boron- and lanthanum-codoped wurtzite AlN, with 4.17% and 4.17% of cation sites occupied, respectively, zero stress, one Al44B2La2N48 special quasirandom structure (SQS), single-domain / HSE06 (remark: not checked against measurements) / piezoelectric constant e33 1.57 C/m² / piezoelectric constant e31 -0.57 C/m² / piezoelectric constant e15 -0.40 C/m² / piezoelectric constant e31,f of a clamped film -1.06 C/m²
rearranged form of fluorinated wurtzite ZnO(10-10), with F, after replacing 2.2 O per nm² by 2 F each, reaction O(surface) + 2 HF(g) → 2 F(surface) + H2O(g), 1.34 nm² cell / rev-vdW-DF2//r²SCAN+rVV10 (remark: not checked against measurements; a rebuilt layer, which a real surface needn't reach) / mean reaction energy (from zero up to this coverage) -1.19 eV / mean reaction energy (from 1.5 per nm² up to this coverage) -1.00 eV
β-trisilicon tetranitride (space group No. 176), Rh replacing Si, spin state with total moment 2 μB for defect charge -1 and 3 μB for defect charge -2 / r²SCAN + one-dimensional multiphonon theory with HSE06 coupling (remark: such values missed their lab check badly, and real capture can be far faster) / direct multiphonon capture cross-section at 300 K (electron capture at charge -1) 4.7e-22 cm²
gas-phase reaction BiMeCl2 → BiCl2 + Me / CCSD(T)//PBE0-D3(BJ) (remark: not checked against measurements) / bond dissociation enthalpy at 298 K 211.3 kJ/mol
monoclinic hafnium dioxide (space group No. 14), defect pair of an O monovacancy and Si replacing Hf, net charge +2, O site (CN = 3) + O site (CN = 4), symmetry C1 / HSE06 at r²SCAN's lattice / mean distance from Si to 4 O neighbours (for the defect's Si) 1.677 Å
CH3NC(CH3)NCH2(a) → CH3NC(CH3)NCH(a) + H(a) on RhAl(110)-Al/Rh / r²SCAN+rVV10//rev-vdW-DF2 (remark: not checked against measurements) / reaction energy (each species adsorbed separately) 0.07 eV
molybdenum (space group No. 229), (110) equi-biaxial tensile straining with free Poisson relaxation perpendicular to the plane / r2SCAN / strain normal to the plane (at 0.8% biaxial strain) -0.7 % / strain normal to the plane (at 2% biaxial strain) -1.8 % / strain normal to the plane (at 4% biaxial strain) -3.5 % / strain normal to the plane (at 6% biaxial strain) -5.4 % / strain normal to the plane (at 8% biaxial strain) -7.4 % / strain normal to the plane (at 9.4% biaxial strain) -9.1 %
amorphous In-Ga-Zn oxide (In:Ga:Zn = 1:2:1), Ga atom (neighbours O at 1.83, 1.87 and 1.90 Å; H at 1.55 Å; nearest metal Ga at 3.16 Å; 1.55 Å from the defect) at an O vacancy holding two H (charge 0; as two H on metals; the missing O was bonded to 1 In, 2 Ga and 1 Zn; nearest metals Ga at 1.8 Å, Ga at 2.1 Å, In at 2.1 Å, Zn at 2.6 Å and Zn at 3.6 Å) / LAK on r²SCAN geometries (remark: such values missed their lab check; a learned potential made the glass) / quadrupole coupling C_Q of ⁷¹Ga -21.6 MHz / field-gradient asymmetry η 0.21
the gas-phase dissociative ionization e⁻ + GeBr3 → GeBr2 + Br⁺ + 2 e⁻ / r²SCAN-D4//ωB97X-D3(BJ) (remark: not checked against measurements) / thermochemical threshold energy at 0 K 13.52 eV
copper(II) oxide (space group No. 131) / rev-vdW-DF2 (remark: open d shells are described poorly without a U) / volume 11 Å³ per atom [measured: CuO (C2/c): volume = 10.13 Å³/atom (diffraction)]
gaseous Cu(NMe2)2, name: bis(dimethylamido)copper / ωB97M-V//ωB97X-D3(BJ) / change in the anion's energy on relaxing from the neutral's geometry -0.20 eV
amorphous InGaZnO4, O atom (bonded to 2 In and 1 Ga; 3.83 Å from the defect) at an O vacancy (charge +2; the missing O was bonded to 2 In and 1 Ga; nearest metals In at 2.3 Å, In at 2.5 Å, Ga at 3.0 Å, In at 3.2 Å and Ga at 3.4 Å) / r2SCAN (remark: not checked against measurements; a learned potential made the glass; without the cell's charged background, about 0.2 eV higher per unit of positive charge; with the core hole its sign may differ) / initial-state O 1s binding-energy shift (relative to its element's mean in the defect-free film) -0.21 eV / initial-state O 1s binding-energy shift (relative to the same atom without the defect) -0.01 eV
HfO2 on GaAs(001) (Ga-term.), Hf atom (bonded to 7 O at 2.05 to 2.38 Å and 1 H at 2.43 Å; 2.3 Å into the amorphous HfO2 from the interface) in a stack / HSE06 ΔSCF (remark: atoms' shifts narrowly missed their lab check; one small model of the interface; the frozen core made Hf's shifts 21% too large in test molecules) / core-level Hf 4f binding-energy shift (relative to the mean line inside the amorphous HfO2) -0.13 eV
regular Si atom (as a self-trapping site) near the interface of monoclinic HfO2(001) on amorphous SiO2, z = 0.6 Å into a-SiO2 (z = 0 at interface 1), bonding neighbors: 4 O / TASK (remark: one site in one model; the carrier is trapped on other atoms nearby; the same calculation in HSE06 missed its lab check) / transition level above valence band of monoclinic HfO2 (+2/0) 0.37 eV
gas-phase NH3⁺ formation via e⁻ + AlH2(NH3) → AlH2 + NH3⁺ + 2e⁻ / B2GP-PLYP-D3(BJ)//ωB97X-D3(BJ) (remark: not checked against measurements) / thermochemical threshold energy at 0 K 11.00 eV
bare silicon (001) wafer surface, 2×1 reconstructed, reaction SiH4(g) → SiH3* + H* (dissociative adsorption; SiH3 goes to the Sb atom and H to the Si atom) at the two atoms of one dimer (bare Si and bare Sb), 2.36 nm² surface cell / RPBE//r²SCAN+rVV10 (remark: r2SCAN+rVV10 missed its lab check on barriers; a barrierless path may exist; a lower path may exist; other bonds change too; the saddle covers only part of the step) / activation barrier (from the adsorbed state) 0.62 eV / transition-state energy (relative to the separated reactants) 0.79 eV
tantalum monocarbide (space group No. 225), Ru randomly substituted for Ta, defect-to-lattice-site ratio 2.9:100, corresponding to 6% of the tantalum positions / PBEsol / shortest distance from Ru to the nearest Ru 3.26 Å / shortest distance from Ru to the nearest Ta 2.89 Å / shortest distance from Ru to the nearest C 2.12 Å / shortest distance from Ta to the nearest Ta 3.03 Å / shortest distance from Ta to the nearest C 2.13 Å / shortest distance from C to the nearest C 3.00 Å
clean TiN(100) surface, reaction [C3H7Cl2Si]* + MoCl5 → Cl* + [C3H7Cl2Si]MoCl4* at a full inhibitor layer of trichloro(propyl)silane (bound by Si(nPr)Cl3 → SiC3H7Cl2* + Cl*; 1.7 per nm²), cell footprint 1.78 nm², gas pressure set to 10 Pa / transition-state theory on rev-vdW-DF2//r²SCAN+rVV10 (remark: not checked against measurements; from a constrained structure, not a true saddle; the top lies beyond the product, and no barrier on the way was located; with estimated vibrations) / log10 of the forward rate per site in s⁻¹, ignoring the reverse reaction (400 °C) 4.1
trimolybdenum silicide (space group No. 223), (211) face, outer planes as cut: Mo2Si2/Mo2/Mo2/Mo2Si2 at depths of 0.0/0.5/1.5/2.0 Å / rev-vdW-DF2 (remark: not checked against measurements) / work function 4.3 eV
a-SiO2 with an OH site density of 4.1 sites/nm², reaction [C4H10O2Si]H* + MoO2Cl2 → [C4H10O2Si]MoO2Cl* + HCl at a full inhibitor layer of butyltrihydroxysilane (bound by Si(nBu)(OH)3 + H* → SiC4H11O2* + H2O; 2.8 per nm²), cell footprint 1.45 nm², gas pressure set to 10 Pa / transition-state theory on r²SCAN+rVV10 (remark: not checked against measurements; one patch of a glass that a learned potential made; the slab has a lower form; with estimated vibrations) / Arrhenius activation energy of the reaction from the adsorbed state (400 °C) 0.75 eV / log10 of the prefactor of the reaction from the adsorbed state in s⁻¹ (400 °C) 13.2 / log10 of the rate constant of the reaction from the adsorbed state in s⁻¹ (400 °C) 7.6 / log10 of the reverse rate constant in s⁻¹ (400 °C) 11.6 / log10 of the reaction probability per collision (400 °C) -2.7
gas-phase reaction Ir(allyl)(CO)2 + NH3 → Ir(NH2)(CO)2 + propene / ωB97M(2)//PBE0-D3(BJ) (remark: not checked against measurements; the saddle lies below the separated products; the barrier from the reactants' complex may be much higher) / activation enthalpy at 298 K (one step, from separated reactants) 65.2 kJ/mol
MoP (space group P-6m2), free-standing 3.02 nm thick (0001) film, 19 atomic layers, both faces P-terminated, 300 K, current along [11-20] / RPBE on rescaled r²SCAN geometries (remark: not checked against measurements) / ballistic conductance per width 21.4 G₀/nm / ballistic conductance per cross-sectional area 0.546 ×10¹⁵ S/m² / ratio to the bulk's ballistic conductance per area 0.903 / ratio to the bulk's conductivity (at the same constant relaxation time) 0.685
interstitial H in amorphous In-Ga-Zn-O with an In:Ga:Zn atomic ratio of 10:1:1, site-averaged, E_F at the CBM, relative to ½H2 / HSE06 (relaxed in HSE06) (remark: a learned potential made the glass; not checked against measurements; some of its traps are shallow in r2SCAN, and may ionise in a larger cell) / formation energy (charge -1) 0.91 eV
gaseous Mo(SiHCl2)Cl3 / ωB97M-V//ωB97X-D3(BJ) (remark: the singlet is spin-contaminated, so the true gap may be twice this) / energy of the singlet relative to the triplet 37.7 kJ/mol